First-principles data

Formula; Space group; Case; Functional; Remark; Result; experiment
Sr2PtCoSi2; #115; -; r²SCAN; -; "lattice parameter a 3.949 angstrom; c lattice constant 9.186 angstrom; calculated density 5.626 g cm⁻³; nearest-neighbor distance averaged over all atoms 2.633 angstrom; minimum distance from Sr to its nearest neighbors 3.171 angstrom; maximum first-shell Sr–neighbour separation r_max 3.427 angstrom"; -
stannite Cu2CdSnS4; -; ε_[110] = +1%, uniaxial; HSE; -; "lattice parameter a 5.647 angstrom; c lattice constant 10.84 angstrom; calculated density 4.675 g cm⁻³; nearest-neighbor distance averaged over all atoms 2.380 angstrom; minimum distance from Sn to its nearest neighbors 2.416 angstrom; maximum first-shell Sn–neighbour separation r_max 2.419 angstrom"; "unstrained Cu2CdSnS4 (I-42m): a = 5.59 Å; unstrained Cu2CdSnS4 (tetragonal, I-42m): density = 4.75 g/cm³"
ordered In2.5Ga0.5Te4; #82; ε_[001] = -1.5%, uniaxial; r²SCAN; -; "lattice parameter a 10.21 angstrom; c lattice constant 8.873 angstrom; calculated density 5.971 g cm⁻³; nearest-neighbor distance averaged over all atoms 2.819 angstrom; minimum distance from In to its nearest neighbors 2.837 angstrom; maximum first-shell In–neighbour separation r_max 3.223 angstrom"; -
Zr6Co4AgAu; I4/mmm; +1% uniaxial strain along [001]; r²SCAN; -; "lattice parameter a 4.445 angstrom; c lattice constant 20.86 angstrom; calculated density 8.766 g cm⁻³; nearest-neighbor distance averaged over all atoms 2.755 angstrom; minimum distance from Zr to its nearest neighbors 2.683 angstrom; mean transverse strain ε_trans -0.465 %"; -
HgSnS; #63; at 2 GPa; r2SCAN+rVV10; -; "lattice parameter a 3.761 angstrom; b 13.56 angstrom; c lattice constant 5.816 angstrom; calculated density 7.869 g cm⁻³; nearest-neighbor distance averaged over all atoms 2.695 angstrom; minimum distance from Hg to its nearest neighbors 2.908 angstrom"; -
PtLi8; #139; -; r²SCAN; doubtful; "lattice parameter a 8.657 angstrom; nearest-neighbor distance averaged over all atoms 2.646 angstrom; minimum distance from Pt to its nearest neighbors 2.693 angstrom"; -
Na2AuGaF6; #12; ε_biax = +1% in the (100) plane; HSE; -; "lattice parameter a 7.089 angstrom; b 8.886 angstrom; c lattice constant 5.599 angstrom; calculated density 4.702 g cm⁻³; nearest-neighbor distance averaged over all atoms 1.991 angstrom; minimum distance from Na to its nearest neighbors 2.271 angstrom"; -
CuZnGaSe3; #1; Cm ordering, 71% unlike pairs; r²SCAN; -; "lattice parameter a 3.973 angstrom; b 5.633 angstrom; c lattice constant 6.871 angstrom; calculated density 5.436 g cm⁻³; nearest-neighbor distance averaged over all atoms 2.404 angstrom"; -
Zr2FeAs2; #194; -; r²SCAN; -; "lattice parameter a 4.055 angstrom; c lattice constant 12.15 angstrom; calculated density 7.452 g cm⁻³; nearest-neighbor distance averaged over all atoms 2.585 angstrom"; -
CrCoGe; #194; -; GGA-PBEsol; -; "lattice parameter a 4.047 angstrom; c lattice constant 5.001 angstrom; calculated density 8.597 g cm⁻³; nearest-neighbor distance averaged over all atoms 2.391 angstrom"; a = 4.092, c = 5.145 Å (300 K, diffraction)
PdNiIn2Bi; #156; -; r²SCAN; -; "lattice parameter a 4.487 angstrom; c lattice constant 5.930 angstrom; calculated density 9.698 g cm⁻³; nearest-neighbor distance averaged over all atoms 2.770 angstrom; minimum distance from In to its nearest neighbors 2.745 angstrom; maximum first-shell In–neighbour separation r_max 3.256 angstrom"; -
BaLa2O4; #63; ε_[100] = -0.75%, uniaxial; r²SCAN; -; "lattice parameter a 3.601 angstrom; b 12.05 angstrom; c lattice constant 11.79 angstrom; calculated density 6.219 g cm⁻³; nearest-neighbor distance averaged over all atoms 2.438 angstrom; minimum distance from La to its nearest neighbors 2.354 angstrom"; -
ordered AlAs0.75Sb0.25; #160; ε_[0001] = -1%, uniaxial; HSE; -; "lattice parameter a 4.107 angstrom; c lattice constant 39.85 angstrom; calculated density 3.889 g cm⁻³; nearest-neighbor distance averaged over all atoms 2.470 angstrom; minimum distance from As to its nearest neighbors 2.445 angstrom; maximum first-shell As–neighbour separation r_max 2.491 angstrom"; -
ordered Hg0.25Zn0.75S0.75Te0.25; #156; -; r²SCAN; -; "lattice parameter a 4.026 angstrom; c lattice constant 13.29 angstrom; calculated density 5.522 g cm⁻³; nearest-neighbor distance averaged over all atoms 2.405 angstrom"; -
CaMg2La; #225; -; GGA-PBEsol; -; "lattice parameter a 7.835 angstrom; calculated density 3.143 g cm⁻³; nearest-neighbor distance averaged over all atoms 3.393 angstrom"; -
Pt2AuCu2Pd3; #12; ε_[010] = +1.2%, uniaxial; r²SCAN; -; "lattice parameter a 7.714 angstrom; b 7.892 angstrom; c lattice constant 5.418 angstrom; calculated density 14.61 g cm⁻³; nearest-neighbor distance averaged over all atoms 2.709 angstrom; minimum distance from Pd to its nearest neighbors 2.709 angstrom"; -
A-type Y2O3; P-3m1; -2% uniaxial strain along [11-20]; HSE; -; "lattice parameter a 3.673 angstrom; c lattice constant 5.858 angstrom; calculated density 5.585 g cm⁻³; nearest-neighbor distance averaged over all atoms 2.252 angstrom; minimum distance from O to its nearest neighbors 2.187 angstrom; maximum first-shell O–neighbour separation r_max 2.662 angstrom"; unstrained Y2O3 (cubic, Ia-3): density = 5.03 g/cm³ (theoretical density)
Co2Ni3Pt3Al4; #6; at 15 GPa; r²SCAN; -; "lattice parameter a 5.322 angstrom; b 2.751 angstrom; c lattice constant 10.10 angstrom; calculated density 11.40 g cm⁻³; nearest-neighbor distance averaged over all atoms 2.423 angstrom; minimum distance from Pt to its nearest neighbors 2.485 angstrom"; -
Hf2TiVO8; #25; at 4.5 GPa; r²SCAN; -; "lattice parameter a 3.818 angstrom; b 3.882 angstrom; c lattice constant 9.874 angstrom; calculated density 6.623 g cm⁻³; nearest-neighbor distance averaged over all atoms 1.953 angstrom; minimum distance from Hf to its nearest neighbors 1.983 angstrom"; -
La4IrO7; #12; at 4 GPa; r²SCAN; -; "lattice parameter a 13.51 angstrom; b 3.927 angstrom; c lattice constant 9.340 angstrom; calculated density 7.910 g cm⁻³; nearest-neighbor distance averaged over all atoms 2.208 angstrom; minimum distance from O to its nearest neighbors 1.964 angstrom"; -
PbB2ZrO6; #148; -; HSE; -; "lattice parameter a 5.068 angstrom; c lattice constant 16.82 angstrom; calculated density 5.541 g cm⁻³; nearest-neighbor distance averaged over all atoms 1.569 angstrom; minimum distance from Pb to its nearest neighbors 2.617 angstrom; maximum first-shell Pb–neighbour separation r_max 2.617 angstrom"; -
CoCuInSb; #10; ε_[010] = +0.8%, uniaxial; r²SCAN; -; "lattice parameter a 5.025 angstrom; b 3.998 angstrom; c lattice constant 7.026 angstrom; calculated density 8.452 g cm⁻³; nearest-neighbor distance averaged over all atoms 2.553 angstrom; minimum distance from Cu to its nearest neighbors 2.512 angstrom"; -
Ta12Os3Ru; #139; -; r²SCAN; -; "lattice parameter a 6.415 angstrom; c lattice constant 13.16 angstrom; calculated density 17.43 g cm⁻³; nearest-neighbor distance averaged over all atoms 2.788 angstrom"; -
monoclinic HfO2; P21/c; -; GGA-PBEsol; -; "lattice parameter a 5.078 angstrom; b 5.157 angstrom; c lattice constant 5.246 angstrom; calculated density 10.32 g cm⁻³; nearest-neighbor distance averaged over all atoms 2.065 angstrom; lattice angle β of the conventional cell 99.65 deg"; a = 5.117, b = 5.175, c = 5.291 Å (on the paper's own axes), density = 10.108 g/cm³ (monoclinic, baddeleyite type, 298 K, X-ray density)